Calculated properties

In2CrO6 in P-31m
functional: PBEsol
lattice constant a: 5.208 Å
lattice constant c: 4.278 Å
density: 6.241 g/cm³
mean distance to the nearest neighbour: 1.910 Å
shortest distance from O to its first shell of neighbours: 1.839 Å
longest distance from O to its first shell of neighbours: 1.839 Å

CGe3Si3Sn in Cm
functional: PBEsol
lattice constant a: 7.678 Å
lattice constant b: 7.612 Å
lattice constant c: 6.499 Å
density: 4.633 g/cm³
mean distance to the nearest neighbour: 2.142 Å
β of the conventional cell: 125.2 °

Cu3GaN in Pm-3m, at 7.5 GPa
functional: r2SCAN
lattice constant a: 3.873 Å
density: 7.841 g/cm³
mean distance to the nearest neighbour: 2.097 Å
shortest distance from N to its first shell of neighbours: 1.937 Å
longest distance from N to its first shell of neighbours: 1.937 Å
change in volume: -4.863 %

C15 Bi2Cs
functional: r2SCAN
lattice constant a: 9.790 Å
density: 7.800 g/cm³
mean distance to the nearest neighbour: 3.660 Å
observed: a = 9.76 Å (C15 Cu2Mg type)

ScGe2SbTe5 in P3m1, at 0.5 GPa
functional: rev-vdW-DF2
lattice constant a: 4.200 Å
lattice constant c: 16.97 Å
density: 6.084 g/cm³
mean distance to the nearest neighbour: 2.921 Å
shortest distance from Sb to its first shell of neighbours: 2.966 Å
longest distance from Sb to its first shell of neighbours: 3.260 Å

Ge3N8Zr3 in R3, (0001) in-plane biaxial strain of +1%
functional: r2SCAN
lattice constant a: 9.598 Å
lattice constant c: 6.844 Å
density: 5.507 g/cm³
mean distance to the nearest neighbour: 1.893 Å
shortest distance from Zr to its first shell of neighbours: 2.009 Å
longest distance from Zr to its first shell of neighbours: 2.195 Å

Ge3Si2Sn in I-4m2, (001) in-plane biaxial strain of +0.75%
functional: PBEsol
lattice constant a: 4.075 Å
lattice constant c: 17.09 Å
density: 4.597 g/cm³
mean distance to the nearest neighbour: 2.458 Å
shortest distance from Si to its first shell of neighbours: 2.429 Å
longest distance from Si to its first shell of neighbours: 2.439 Å

Mg3Al4 intermetallic in C2/m, (001) in-plane biaxial strain of +1%
functional: LDA
lattice constant a: 9.877 Å
lattice constant b: 2.974 Å
lattice constant c: 8.758 Å
density: 2.343 g/cm³
mean distance to the nearest neighbour: 2.901 Å
shortest distance from Al to its first shell of neighbours: 2.878 Å

C3Si5 in R3m, 1 GPa
functional: PBE+D3(BJ)
lattice constant a: 2.712 Å
lattice constant c: 42.24 Å
density: 3.268 g/cm³
mean distance to the nearest neighbour: 1.877 Å
shortest distance from Si to its first shell of neighbours: 1.761 Å
longest distance from Si to its first shell of neighbours: 2.777 Å

Ba2SrTi3O9 (barium strontium titanium oxide) in P4mm
functional: PBE
lattice constant a: 3.976 Å
lattice constant c: 12.44 Å
density: 5.489 g/cm³
mean distance to the nearest neighbour: 2.084 Å

BiSb in R3m
functional: PBEsol
lattice constant a: 4.434 Å
lattice constant c: 11.37 Å
density: 8.508 g/cm³
mean distance to the nearest neighbour: 3.004 Å
shortest distance from Sb to its first shell of neighbours: 3.004 Å
longest distance from Sb to its first shell of neighbours: 3.388 Å
observed: BiSb (R-3m): density = 8.392 g/cm³ (284.15 K, specific gravity of Bi-Sb alloy)

Mo2SSe2Te in P3m1, +0.8% biaxial strain in the (0001) plane
functional: PBE+D3(BJ)
lattice constant a: 3.323 Å
lattice constant c: 12.78 Å
density: 6.926 g/cm³
mean distance to the nearest neighbour: 2.528 Å
shortest distance from Mo to its first shell of neighbours: 2.433 Å
longest distance from Mo to its first shell of neighbours: 2.701 Å

In2Ga2AlN5 (indium gallium aluminum nitride) in Imm2, (001) in-plane biaxial strain of -1%
functional: PBEsol
lattice constant a: 3.250 Å
lattice constant b: 16.29 Å
lattice constant c: 4.743 Å
density: 6.164 g/cm³
mean distance to the nearest neighbour: 1.962 Å
shortest distance from Al to its first shell of neighbours: 1.888 Å

SnGe (tin germanide) in Pmna
functional: r2SCAN
lattice constant a: 4.315 Å
lattice constant b: 8.718 Å
lattice constant c: 6.098 Å
density: 5.540 g/cm³
mean distance to the nearest neighbour: 2.569 Å
shortest distance from Sn to its first shell of neighbours: 2.653 Å

Pb3STe2 in I4/mmm, I4/mmm-ordered
functional: PBEsol
lattice constant a: 4.454 Å
lattice constant c: 18.73 Å
density: 8.126 g/cm³
mean distance to the nearest neighbour: 3.034 Å

Heusler Cu2InLu, 10 GPa
functional: PBE
lattice constant a: 6.378 Å
density: 10.67 g/cm³
mean distance to the nearest neighbour: 2.762 Å
shortest distance from In to its first shell of neighbours: 2.762 Å
longest distance from In to its first shell of neighbours: 2.762 Å
change in volume: -8.611 %
observed: Cu2InLu (Fm-3m) at ambient pressure: a = 6.509 Å (diffraction)

Pt2PdNiGe4 in Pm, at 1.5 GPa
functional: PBE
lattice constant a: 5.672 Å
lattice constant b: 3.646 Å
lattice constant c: 6.133 Å
density: 11.07 g/cm³
mean distance to the nearest neighbour: 2.462 Å
shortest distance from Ge to its first shell of neighbours: 2.432 Å

Co3NiSi4 in R3, at 4 GPa
functional: PBEsol
lattice constant a: 6.182 Å
lattice constant c: 7.607 Å
density: 6.884 g/cm³
mean distance to the nearest neighbour: 2.295 Å
mean distance from the Ni site to its 13 nearest neighbours: 2.506 Å

Ti2TaNbCo8 intermetallic in R3m, 5 GPa
functional: PBEsol
lattice constant a: 4.645 Å
lattice constant c: 22.74 Å
density: 9.860 g/cm³
mean distance to the nearest neighbour: 2.426 Å
shortest distance from Co to its first shell of neighbours: 2.303 Å
longest distance from Co to its first shell of neighbours: 2.798 Å

LaBi3O8 in Cm
functional: PBEsol
lattice constant a: 15.43 Å
lattice constant b: 4.137 Å
lattice constant c: 5.588 Å
density: 8.323 g/cm³
mean distance to the nearest neighbour: 2.135 Å
β of the conventional cell: 90.48 °

GaAlSb2 (gallium aluminum antimonide) in R3m
functional: LDA
lattice constant a: 4.295 Å
lattice constant c: 21.03 Å
density: 5.045 g/cm³
mean distance to the nearest neighbour: 2.625 Å
shortest distance from Al to its first shell of neighbours: 2.631 Å
longest distance from Al to its first shell of neighbours: 2.642 Å

BaFe2HfO6 (barium iron hafnium oxide) in P4/mmm
functional: r2SCAN
lattice constant a: 3.862 Å
lattice constant c: 7.586 Å
density: 7.684 g/cm³
mean distance to the nearest neighbour: 2.045 Å

HfTaN2 (hafnium tantalum nitride) in Amm2, +3% [001] uniaxial strain
functional: PBEsol
lattice constant a: 5.442 Å
lattice constant b: 9.024 Å
lattice constant c: 5.404 Å
density: 14.55 g/cm³
mean distance to the nearest neighbour: 2.206 Å
shortest distance from Hf to its first shell of neighbours: 2.216 Å

ZrTiSi2 (zirconium titanium silicide) in Pmc2_1
functional: r2SCAN
lattice constant a: 3.717 Å
lattice constant b: 5.170 Å
lattice constant c: 6.796 Å
density: 4.966 g/cm³
mean distance to the nearest neighbour: 2.539 Å
shortest distance from Ti to its first shell of neighbours: 2.661 Å